Computed values

[DFT (r2SCAN)] Sr3HfSn2O9 (P4/mmm): m_e* = 0.28 m₀
[MACE-MPA-0+D3(BJ) (machine-learned potential)] GaAlAs2 (Pmn21), on the lattice of GaAlP2: bulk elastic modulus = 122 GPa
[MACE-MPA-0 (machine-learned potential)] ScInGa2O6 (R3): elastic stiffness constant C44 = 69.90 GPa, VRH Poisson's ratio = 0.319, polycrystalline longitudinal sound velocity = 6.844 km/s, v_t (polycrystal) = 3.531 km/s, Debye temperature Θ_D from the average sound velocity = 525.1 K
[DFT-PBEsol] LiNbO3-type ZnTiO3 (R3c): ρ = 5.252 g/cm^3, mean NN distance = 1.889 Å, a = 5.075 Å, unit-cell edge length c = 13.71 Å, ⟨d_NN⟩ (Ti site, 6-fold coordination) = 1.984 Å [experiment: a = 5.095, c = 13.718 Å (powder X-ray diffraction); ZnTiO3 (R-3): density 5.12 g/cm³ (298 K)]
[PET-OMat-S (machine-learned potential)] Pt3Co2Ni (Cmmm): bulk elastic modulus = 176 GPa
[DFT (LDA)] In3GaP4 (Cm), -1% uniaxial strain along [001]: computed bandgap energy = 0.47 eV [experiment: In0.75Ga0.25P (P63mc): band gap 1.6 eV (nanostructure, 10 K, photoluminescence assigned to band-to-band emission)]
[DFT-PBE] Zn2SeTe (P3m1): m_e* = 0.08 m₀
[DFT-PBEsol] YGa2Al3N6 (P3m1), +3% biaxial strain in the (11-20) plane: m_e* = 0.21 m₀